BaPdSi3 (I4mm): calculated and measured properties

Lattice constant c. Calculations give 10.27 Å with r²SCAN. In the lab it is 10.186 Å (X-ray powder diffraction).

Lattice constant a. Calculations give 4.408 Å with r²SCAN. In the lab it is 4.396 Å (X-ray powder diffraction).

Debye temperature. Calculations give 358 K with r²SCAN. Measurements give 344 K (polycrystal, calorimetric, low-temperature heat capacity).